Formula  Space group  System  measured  Functional  Remark  Result
InGaAlP3  Cm, no. 8  -  -  PET-OMat-S+D3(BJ) (machine-learned potential)  -  G_VRH 40.75 GPa; VRH-averaged elastic modulus E 104.0 GPa; Voigt-Reuss-Hill Poisson ratio ν_VRH 0.276; Vickers hardness HV from an empirical formula 6.153 GPa; longitudinal sound velocity vl (polycrystalline) 5.838 km/s; vt (polycrystal) 3.249 km/s
Ga3AlN2As2  P-4m2, no. 115  -  -  DFT-PBEsol  -  G_VRH 59.87 GPa; VRH-averaged elastic modulus E 152.6 GPa; elastic stiffness coefficient c11 215.0 GPa; elastic stiffness coefficient c12 58.82 GPa; elastic stiffness coefficient c13 83.64 GPa; elastic stiffness coefficient c33 142.0 GPa
VMnAg5  Cm, no. 8  -  -  PET-OMat-S (machine-learned potential)  not the ground state  G_VRH 32.50 GPa; VRH-averaged elastic modulus E 86.53 GPa
SiZr5N6  C2/m, no. 12  -  -  PET-MAD-S 1.6 (machine-learned potential)  -  G_VRH 132.9 GPa; VRH-averaged elastic modulus E 330.4 GPa; Voigt-Reuss-Hill Poisson ratio ν_VRH 0.243; longitudinal sound velocity vl (polycrystalline) 7.556 km/s; vt (polycrystal) 4.400 km/s; ΘD (elastic) 644.6 K
indium(III) antimonide (InSb)  -  -  shear modulus = 24.2 GPa (zincblende, isotropic polycrystal average), Young's modulus = 61.9 GPa (zincblende, isotropic polycrystal average), C11 = 66.7 GPa (300 K), C12 = 36.7 GPa (ZnS type, single crystal, adiabatic), C44 = 31.32 GPa (sphalerite, single crystal, extrapolated to 0 K), Poisson's ratio = 0.27 (sphalerite)  DFT-PBEsol  -  G_VRH 20.11 GPa; VRH-averaged elastic modulus E 52.14 GPa; elastic stiffness coefficient c11 60.52 GPa; elastic stiffness coefficient c12 33.71 GPa; elastic stiffness coefficient c44 26.40 GPa; Voigt-Reuss-Hill Poisson ratio ν_VRH 0.296
AuCu3Sn4  C2/m, no. 12  -  -  PET-OMAD-S (machine-learned potential)  -  G_VRH 30.64 GPa; VRH-averaged elastic modulus E 82.19 GPa; Voigt-Reuss-Hill Poisson ratio ν_VRH 0.341; longitudinal sound velocity vl (polycrystalline) 3.705 km/s; vt (polycrystal) 1.818 km/s; ΘD (elastic) 226.6 K
HfRuN2  P4/mmm  -  -  PET-OMat-S (machine-learned potential)  -  G_VRH 122.6 GPa; VRH-averaged elastic modulus E 318.2 GPa; elastic stiffness coefficient c11 416.2 GPa; elastic stiffness coefficient c12 243.5 GPa; elastic stiffness coefficient c13 117.7 GPa; elastic stiffness coefficient c33 574.1 GPa
half-Heusler ZrPtSn  -  -  -  DFT-PBEsol  -  G_VRH 69.02 GPa; VRH-averaged elastic modulus E 179.3 GPa; elastic stiffness coefficient c11 228.0 GPa; elastic stiffness coefficient c12 108.9 GPa; elastic stiffness coefficient c44 76.18 GPa
InBSb2  R3m, no. 160  -  -  MACE-MPA-0 (machine-learned potential)  -  G_VRH 14.35 GPa; VRH-averaged elastic modulus E 38.33 GPa; elastic stiffness coefficient c11 51.37 GPa; elastic stiffness coefficient c12 18.81 GPa; elastic stiffness coefficient c13 56.79 GPa; elastic stiffness coefficient c33 119.8 GPa
GeSi2  I-4m2, no. 119  -  -  DFT-PBE  -  G_VRH 58.74 GPa; VRH-averaged elastic modulus E 141.2 GPa; elastic stiffness coefficient c11 164.7 GPa; elastic stiffness coefficient c12 23.41 GPa; elastic stiffness coefficient c13 48.84 GPa
CoNi2GeSi2  Pm, no. 6  -  -  PET-OMat-S (machine-learned potential)  -  G_VRH 61.05 GPa; VRH-averaged elastic modulus E 163.3 GPa; Voigt-Reuss-Hill Poisson ratio ν_VRH 0.337; longitudinal sound velocity vl (polycrystalline) 5.957 km/s; vt (polycrystal) 2.951 km/s; ΘD (elastic) 430.2 K
CdZnCl4  C2/m  -  -  PET-OMAD-S+D3(BJ) (machine-learned potential)  -  G_VRH 13.77 GPa; VRH-averaged elastic modulus E 35.52 GPa
Al4TeSeS2  P3m1  on the lattice of Ga4TeSeS2  -  rVV10  -  G_VRH 19.48 GPa; VRH-averaged elastic modulus E 49.15 GPa; elastic stiffness coefficient c11 86.22 GPa; elastic stiffness coefficient c12 24.76 GPa; elastic stiffness coefficient c13 15.33 GPa
Mo2Se3Te  P-3m1, no. 164  P-3m1 configuration, 24% heteroatomic pairs  -  PET-OMat-S+D3(BJ) (machine-learned potential)  -  G_VRH 32.27 GPa; VRH-averaged elastic modulus E 80.30 GPa; maximum zone-centre phonon frequency ω_max of the modelled cell 343.0 1/cm; ΔE relative to the P3m1 ordered structure (6% unlike pairs) -0.258 meV/atom; Voigt-Reuss-Hill Poisson ratio ν_VRH 0.244
V2Fe3CoGa2  R3m, no. 160  -  -  MACE-MPA-0 (machine-learned potential)  -  G_VRH 92.83 GPa; VRH-averaged elastic modulus E 240.6 GPa; elastic stiffness coefficient c11 355.9 GPa; elastic stiffness coefficient c12 133.3 GPa; elastic stiffness coefficient c13 99.98 GPa; elastic stiffness coefficient c33 388.1 GPa
half-Heusler ScNiSb  -  -  -  DFT-PBEsol  -  G_VRH 72.42 GPa; VRH-averaged elastic modulus E 179.4 GPa; elastic stiffness coefficient c11 216.7 GPa; elastic stiffness coefficient c12 63.56 GPa; elastic stiffness coefficient c44 69.79 GPa
Au2In2SnSb  P-4m2, no. 115  -  -  MACE-MPA-0 (machine-learned potential)  -  G_VRH 8.56 GPa; VRH-averaged elastic modulus E 24.52 GPa; elastic stiffness coefficient c11 74.18 GPa; elastic stiffness coefficient c12 57.27 GPa; elastic stiffness coefficient c13 47.98 GPa; elastic stiffness coefficient c33 86.74 GPa
lithium barium hydride (LiBaH3)  Pm-3m, no. 221  -  -  DFT-PBE  -  G_VRH 40.42 GPa; VRH-averaged elastic modulus E 89.54 GPa; elastic stiffness coefficient c11 89.48 GPa; elastic stiffness coefficient c12 12.31 GPa; elastic stiffness coefficient c44 41.69 GPa
zinc telluride (ZnTe)  -  -  shear modulus = 23.5 GPa, Young's modulus = 61.1 GPa, C11 = 71.3 GPa (300 K), C12 = 40.8 GPa (zincblende, 298 K), C44 = 30.8 GPa (cubic)  DFT-PBE  -  G_VRH 22.82 GPa; VRH-averaged elastic modulus E 58.35 GPa; elastic stiffness coefficient c11 63.89 GPa; elastic stiffness coefficient c12 33.87 GPa; elastic stiffness coefficient c44 30.23 GPa
Co4HfAl3  Im-3m, no. 229  -  -  DFT (LDA)  doubtful  G_VRH 86.68 GPa; VRH-averaged elastic modulus E 227.4 GPa; elastic stiffness coefficient c11 273.9 GPa; elastic stiffness coefficient c12 165.5 GPa; elastic stiffness coefficient c44 118.8 GPa
Ga3P2As  Imm2  -  -  PET-MAD-S 1.6 (machine-learned potential)  -  G_VRH 45.87 GPa; VRH-averaged elastic modulus E 113.5 GPa; Voigt-Reuss-Hill Poisson ratio ν_VRH 0.237; Vickers hardness HV from an empirical formula 6.926 GPa; longitudinal sound velocity vl (polycrystalline) 5.407 km/s; vt (polycrystal) 3.175 km/s
HfWSi4  Amm2, no. 38  -  -  PET-OMat-S (machine-learned potential)  -  G_VRH 59.14 GPa; VRH-averaged elastic modulus E 156.9 GPa
AgScOS  P3m1, no. 156  -  -  MACE-MPA-0 (machine-learned potential)  -  G_VRH 15.56 GPa; VRH-averaged elastic modulus E 43.50 GPa; elastic stiffness coefficient c11 103.4 GPa; elastic stiffness coefficient c12 69.19 GPa; elastic stiffness coefficient c13 52.05 GPa; elastic stiffness coefficient c33 93.19 GPa
PbSiC2  P3m1, no. 156  -  -  DFT-r2SCAN  -  G_VRH 97.73 GPa; VRH-averaged elastic modulus E 239.5 GPa; elastic stiffness coefficient c11 283.5 GPa; elastic stiffness coefficient c12 79.38 GPa; elastic stiffness coefficient c13 56.85 GPa
In3PAsSb  Imm2, no. 44  -  -  DFT (LDA)  doubtful  G_VRH 24.95 GPa; VRH-averaged elastic modulus E 65.42 GPa; Voigt-Reuss-Hill Poisson ratio ν_VRH 0.311; Vickers hardness HV from an empirical formula 3.767 GPa; longitudinal sound velocity vl (polycrystalline) 4.046 km/s; vt (polycrystal) 2.119 km/s
Rb3K3Cu2O2  P-4m2, no. 115  -  -  AM05  -  G_VRH 12.41 GPa; VRH-averaged elastic modulus E 30.90 GPa; elastic stiffness coefficient c11 42.08 GPa; elastic stiffness coefficient c12 9.98 GPa; elastic stiffness coefficient c13 8.98 GPa
CsCl-type TiRu  -  -  -  PET-OMAD-S (machine-learned potential)  -  G_VRH 103.1 GPa; VRH-averaged elastic modulus E 265.0 GPa; elastic stiffness coefficient c11 396.4 GPa; elastic stiffness coefficient c12 110.9 GPa; elastic stiffness coefficient c44 82.69 GPa; Voigt-Reuss-Hill Poisson ratio ν_VRH 0.286
LaMnCrGe2  I-4m2, no. 119  -  -  PET-OMat-S (machine-learned potential)  not the ground state  G_VRH 52.61 GPa; VRH-averaged elastic modulus E 128.4 GPa; elastic stiffness coefficient c11 130.3 GPa; elastic stiffness coefficient c12 41.67 GPa; elastic stiffness coefficient c13 55.29 GPa; elastic stiffness coefficient c33 124.4 GPa
InAlAsSb  Pmm2, no. 25  -  -  MACE-MPA-0 (machine-learned potential)  -  G_VRH 22.67 GPa; VRH-averaged elastic modulus E 59.35 GPa
Pb2SnGeS6  Amm2, no. 38  -  -  MACE-MPA-0 (machine-learned potential)  doubtful: it relaxed to a cell whose proportions differ from the given one's by over 8%  G_VRH 7.54 GPa; VRH-averaged elastic modulus E 19.15 GPa; Voigt-Reuss-Hill Poisson ratio ν_VRH 0.270; longitudinal sound velocity vl (polycrystalline) 2.386 km/s; vt (polycrystal) 1.340 km/s; ΘD (elastic) 140.5 K
fcc Ir  Fm-3m  -  shear modulus = 210 GPa (fcc), Young's modulus = 517 GPa, C11 = 580 GPa (single crystal, 300 K), C12 = 242 GPa (fcc, 298 K), C44 = 262 GPa (fcc), Poisson's ratio = 0.26 (fcc, 298 K, annealed)  CHGNet 0.3.0 (machine-learned potential)  -  G_VRH 76.30 GPa; VRH-averaged elastic modulus E 213.4 GPa; elastic stiffness coefficient c11 432.1 GPa; elastic stiffness coefficient c12 309.5 GPa; elastic stiffness coefficient c44 88.30 GPa; Voigt-Reuss-Hill Poisson ratio ν_VRH 0.399
antifluorite magnesium stannide  -  -  shear modulus = 34.2 GPa (Voigt average from measured stiffnesses), C11 = 82.4 GPa (sound velocities), C12 = 20.8 GPa (300 K), C44 = 36.6 GPa (sound velocities)  DFT-r2SCAN  -  G_VRH 35.30 GPa; VRH-averaged elastic modulus E 84.49 GPa; elastic stiffness coefficient c11 86.93 GPa; elastic stiffness coefficient c12 26.21 GPa; elastic stiffness coefficient c44 39.04 GPa; Voigt-Reuss-Hill Poisson ratio ν_VRH 0.197